Calculated properties

We ran PBEsol on MnFe4Co2Ni (I4/mmm, tetragonal) and found that its G_VRH is 81.98 GPa, its E_Hill is 216.3 GPa, its elastic modulus C11 is 249.5 GPa, its elastic modulus C12 is 180.2 GPa, its elastic modulus C13 is 168.1 GPa and its elastic modulus C33 is 260.8 GPa. When HgGaBr4 (P-1) (+4.5% biaxial strain in the (001) plane, other dimensions held) is calculated with GW (G₀W₀@PBE), the theoretical smallest direct gap is 4.346 eV. When Sr2Al3GaSe8 (Pm, monoclinic) (on the lattice of Ba2Al3GaSe8) is calculated with r²SCAN, the effective mass of electrons is 0.61 m0. We ran r2SCAN+D3(BJ) on ZrTiSe4 (P2/m, monoclinic) (-1% uniaxial strain along [010]) and found that its atomic volume is 23.5 Å³ per atom. In the lab, unstrained ZrTiSe4 (P2/m) shows a volume of 23.13 Å³/atom (diffraction). When Cs2AuBi (Cmcm, orthorhombic) is calculated with PET-OMat-S (machine-learned potential), the atomic volume is 46.5 Å³ per atom. We ran HSE06 on Ge4STe3 (R3m, rhombohedral) (-0.5% biaxial strain in the (0001) plane) and found that its theoretical smallest direct gap is 0.429 eV. We ran HSE06 on Zn3SnHg2S6 (P1, triclinic) and found that its ρ_calc is 5.297 g cm⁻³, its nearest-neighbor distance averaged over all atoms is 2.416 Å, its unit cell dimension a is 6.726 Å, its b is 6.974 Å, its c-axis length is 6.994 Å and its average of the 4 shortest interatomic distances from the Sn site is 2.783 Å. We ran PBEsol+SOC on HoSb2O4I (P4/mmm, tetragonal) and found that its max. atomic spin moment ms is 3.697 μB and its magnitude of the largest atomic orbital magnetic moment is 3.165 μB. We ran PBEsol on CdZrN2 (I4_1/amd, tetragonal) (on the lattice of MgZrN2) and found that its nearest-neighbor distance averaged over all atoms is 2.146 Å and its average of the 6 shortest interatomic distances from the Cd site is 2.303 Å. We ran r2SCAN+D3(BJ) on Te2Se (R3m, rhombohedral) (at 1.5 GPa) and found that its atomic volume is 29.4 Å³ per atom. When Cu7Ag2 (P-31m, trigonal) is calculated with MACE-MPA-0 (machine-learned potential) (remark: without LO-TO splitting), the highest Γ-point phonon frequency is 211 cm⁻¹. When BaScTi2O6 (P4/mmm) is calculated with r²SCAN, the formation energy from the elements is -3.25 eV per atom. When AgC6F5 (Cmcm, orthorhombic) is calculated with r2SCAN+D3(BJ), the effective mass of electrons is 1.41 m0. We ran DD-r2SCANH on LuMoN3 (Ama2, orthorhombic) and found that its lowest photon energy hν with α ≥ 10 μm⁻¹ is 2.754 eV, its spectral reflectance at 589 nm is 25.89 %, its refractive index n (λ = 589 nm) is 3.071, its k at 589 nm is 0.000, its refractive index n (λ = 193 nm) is 2.558 and its k at 193 nm is 1.750. We ran PBEsol on Fe2Au6Li (C2/m, monoclinic) (on the lattice of Fe2Au6Cu) and found that its D(E) averaged from about 0.2 eV below to about 0.2 eV above EF is 0.828 states/eV per atom, its electron spin polarization in an energy window around EF is -67.39 % and its max. atomic spin moment ms is 3.063 μB. We ran LDA on MoSnS2Se2 (R3m, rhombohedral) (at 3 GPa) and found that its D(E) averaged from about 0.2 eV below to about 0.2 eV above EF is 0.233 states/eV per atom. We ran PBEsol+DMFT on ReFe2Al (F-43m, cubic) and found that its largest long-lived d-shell local moment in the paramagnetic state is 2.064 μB and its largest instantaneous d-shell magnetic moment is 2.454 μB. We ran sX-LDA on C4H10N2O4 (P2_1/c, monoclinic) (remark: doubtful: the result may have an error that comes from the set-up or the analysis) and found that its theoretical Eg is 3.96 eV. We ran HSE06 on TiTaIrNi5 (Pmm2, orthorhombic) and found that its theoretical Eg is 0.00 eV. We ran optB86b-vdW on Ti4Ga3Al (Pmm2, orthorhombic) (remark: doubtful: it includes the strain energy of another functional's geometry) and found that its formation energy from the elements is -0.44 eV per atom. We ran r²SCAN on Ba3Ti2O7 (Imm2, orthorhombic) (-2% biaxial strain in the (010) plane) and found that its atomic volume is 14.0 Å³ per atom. When PtPd3Fe4 (I4/mmm) is calculated with EAM (force field) (remark: without LO-TO splitting), the highest Γ-point phonon frequency is 245 cm⁻¹. When VSn4S4Se6 (P3m1) is calculated with LDA, the net magnetic moment μ is 0.08 μ_B/atom. When MnB2SiO6 (R-3, rhombohedral) is calculated with PET-OMat-S (machine-learned potential), the lowest zone-center optical phonon frequency (negative if imaginary) is 176.2 cm⁻¹. When Sr2CuO2ClI (I4mm, tetragonal) is calculated with r²SCAN, the D(E) averaged from about 0.2 eV below to about 0.2 eV above EF is 0.126 states/eV per atom. We ran HSE06 on MnFe8Co2Ni (Pmm2, orthorhombic) (on the lattice of MnFe8Pt2Ni) (remark: doubtful: the cell isn't fully relaxed) and found that its theoretical Eg is 0.00 eV. When Sr2LuFeO6 (Fm-3m, cubic) is calculated with PBEsol, the G_VRH is 75.70 GPa, the E_Hill is 195.9 GPa, the elastic modulus C11 is 302.1 GPa, the elastic modulus C12 is 87.18 GPa, the elastic modulus C44 is 59.69 GPa and the max. atomic spin moment ms is 2.337 μB. We ran WC on Ti2Fe2Ir2SnAl (P-4m2, tetragonal) and found that its net magnetic moment μ is 0.13 μ_B/atom. We ran PBEsol on FeB-type ZrGe and found that its D(E) averaged from about 0.2 eV below to about 0.2 eV above EF is 0.236 states/eV per atom, its G_VRH is 79.73 GPa, its E_Hill is 200.5 GPa, its Hill-averaged Poisson ratio is 0.257, its longitudinal wave velocity of the polycrystalline aggregate is 5.730 km s⁻¹ and its S-wave velocity of the polycrystalline material is 3.276 km s⁻¹. We ran r²SCAN on Hg2ZnSSe2 (Cmc21) (remark: doubtful: the gap is so narrow that the bands may be inverted) and found that its hole effective mass (harmonic mean over directions) is 0.077 m0. When InSbSe2 (P4/mmm, tetragonal) is calculated with MACE-MPA-0 (machine-learned potential), the formation energy from the elements is -0.25 eV per atom. We ran r2SCAN-L on Ga5N2As2Sb (Cm, monoclinic) and found that its D(E) averaged from about 0.2 eV below to about 0.2 eV above EF is 0.092 states/eV per atom.